First-principles data

- CrAg<sub>3</sub>Cl<sub>8</sub> (C222): r2SCAN+U+rVV10 magnetic polarization J 0.071 T, spin polarization P at the Fermi energy 53 %
- ThCe<sub>3</sub>Na<sub>3</sub>S<sub>8</sub> (R-3m): r2SCAN+rVV10 magnetic polarization J 0.030 T
- InCu<sub>2</sub>Zr<sub>2</sub> (P4<sub>2</sub>/mnm): r²SCAN magnetic polarization J 0.10 T, spin polarization P at the Fermi energy -10 %
- VCeSb<sub>3</sub> (Pbcm): r2SCAN+rVV10 magnetic polarization J 0.041 T, spin polarization P at the Fermi energy 14 % [experiment: saturation moment per atom 0.36 μB]
- Mn2NbV3O12 (C2/m): r2SCAN+U magnetic polarization J 0.56 T
- Rh<sub>5</sub>CoSc<sub>6</sub> (Cmmm): r²SCAN magnetic polarization J 0.029 T, spin polarization P at the Fermi energy 37 %
- RhAlCa<sub>2</sub>O<sub>6</sub> (C2/m): r²SCAN magnetic polarization J 0.22 T, spin polarization P at the Fermi energy -99 %
- Ag6TaF12 (R-3): r²SCAN magnetic polarization J 0.039 T, spin polarization P at the Fermi energy -90 %
- Sr2CuCl6 (P21/c): r2SCAN+rVV10 magnetic polarization J 0.053 T
- Fr<sub>6</sub>At<sub>2</sub>Br<sub>3</sub> (C2/m): r2SCAN+rVV10 magnetic polarization J 0.014 T, spin polarization P at the Fermi energy 62 %
- ZnNa<sub>2</sub>Rb<sub>3</sub>F<sub>9</sub> (P-3m1): r²SCAN magnetic polarization J 0.10 T, spin polarization P at the Fermi energy -100 %
- V2W (P-3m1): r²SCAN magnetic polarization J 0.10 T, spin polarization P at the Fermi energy -12 %